Simulation summary

Formula; Symmetry; Case; Method; Remark; Result; expt.
Ba2OsBiO6; R-3; +1.5% strain along [1-100], no Poisson relaxation; PBEsol; not the ground state; calculated band gap 0.2 eV; -
CsCl-type iron monosilicide; -; +2% isotropic strain within the (111) plane; r2SCAN; -; "lattice constant a 2.748 Å; density 6.720 g/cm³; mean distance to the nearest neighbour 2.323 Å; shortest distance from Si to its first shell of neighbours 2.323 Å; longest distance from Si to its first shell of neighbours 2.399 Å; strain normal to the (111) plane -1.633 %"; "FeSi (Pm-3m): a = 2.77 Å (film, X-ray diffraction); unstrained FeSi (P213): density = 6.1 g/cm³ (300 K)"
gallium monoarsenide (GaAs); Cmc21; -; HSE06; -; calculated band gap 1.4 eV; GaAs (F-43m): band gap = 1.42 eV (300 K)
Ca10CuAg; I4/mmm; -1.2% isotropic strain within the (110) plane; PBEsol; without LO-TO splitting; highest zone-center phonon frequency 190 cm⁻¹; -
chalcopyrite lithium selenoindate; -; -; HSE06; -; calculated band gap 2.6 eV; LiInSe2 (Pna21): band gap = 2.86 eV
L12-ordered AgCu3; -; -; optB88-vdW; -; "shear modulus (Hill average) 36.87 GPa; Young's modulus (Hill average) 99.96 GPa; elastic constant C11 142.3 GPa; elastic constant C12 101.8 GPa; elastic constant C44 55.04 GPa; Poisson's ratio (Hill average) 0.355"; -
SrLaZn2Sb2; P-3m1; keeping the SrLaCu2Sb2 lattice; r2SCAN; -; "density of states within about 0.2 eV of the Fermi level 0.524 states/eV per atom; Drude plasma energy (mean over directions) 3.342 eV; Drude plasma energy (in the basal plane) 3.349 eV; resistivity times mean free path, ρλ (mean over directions) 21.31 10⁻¹⁶ Ω m²; resistivity times mean free path, ρλ (in the basal plane) 22.36 10⁻¹⁶ Ω m²"; -
WP4; C2/c; -; TM; -; calculated band gap 0.0 eV; -
ordered GeSe0.5Te0.5; Pmm2; -; WC; -; volume 24 Å³ per atom; -
Ta8MnMo; P-1; at 7.5 GPa; r2SCAN; -; volume 16 Å³ per atom; -
BaPt2Cu2; I4/mmm; -; SevenNet-0 (machine-learned potential); without LO-TO splitting; highest zone-center phonon frequency 175 cm⁻¹; -
LaYCo; Immm; +1.6% [100] uniaxial strain; HSE06; -; lowest optical phonon at the zone centre (negative if imaginary) 49.48 cm⁻¹; -
Ga2AlN2As; P3m1; -; r2SCAN; -; lowest optical phonon at the zone centre (negative if imaginary) 46.48 cm⁻¹; -
YMnCo4; F-43m; -; LDA+U; -; "density of states within about 0.2 eV of the Fermi level 1.432 states/eV per atom; spin polarisation near the Fermi level -29.63 %; largest spin moment on one atom 3.340 μB"; -
BiAuF6; Fm-3m; -; r2SCAN; "doubtful: a missing or small moment may come from starting with too little spin, or none; without LO-TO splitting"; highest zone-center phonon frequency 401 cm⁻¹; -
BaZnGa2Al; I-4m2; -; r2SCAN; -; formation energy -0.4 eV per atom; -
Mg4Cu2SnGe; P-6m2; -; PBEsol; -; formation energy -0.1 eV per atom; -
Pt2SSe2Te; P3m1; -; LDA; doubtful: it relaxed to a cell whose proportions differ from the given one's by over 8%; density of states within about 0.2 eV of the Fermi level 0.329 states/eV per atom; -
Ti3Ru3IrRh2Al3; Imm2; -; HSE06; -; bulk modulus 242 GPa; -
Sb2CrO2Se3; I4/mmm; -; PBEsol; -; net magnetic moment 0.3 μB per atom; -
ordered Mg0.5Cd0.25Zn0.25O; P-4m2; at a pressure of 6 GPa; r2SCAN; -; "lattice constant a 3.261 Å; lattice constant c 9.261 Å; density 4.898 g/cm³; mean distance to the nearest neighbour 1.973 Å; shortest distance from Mg to its first shell of neighbours 1.942 Å; longest distance from Mg to its first shell of neighbours 1.942 Å"; -
Rb2AsOF5; I4mm; -0.5% biaxial strain in the (110) plane; SevenNet-l3i5 (machine-learned potential); -; "energy relative to the unstrained cell 0.070 meV/atom; mean in-plane stress, positive in tension -0.117 GPa"; -
iron disilicide (FeSi2); P4/mmm; -2.4% isotropic strain within the (001) plane; LDA; -; lowest optical phonon at the zone centre (negative if imaginary) 242.3 cm⁻¹; -
SrCaAgAs; F-43m; -; PBEsol; -; lowest optical phonon at the zone centre (negative if imaginary) 75.81 cm⁻¹; -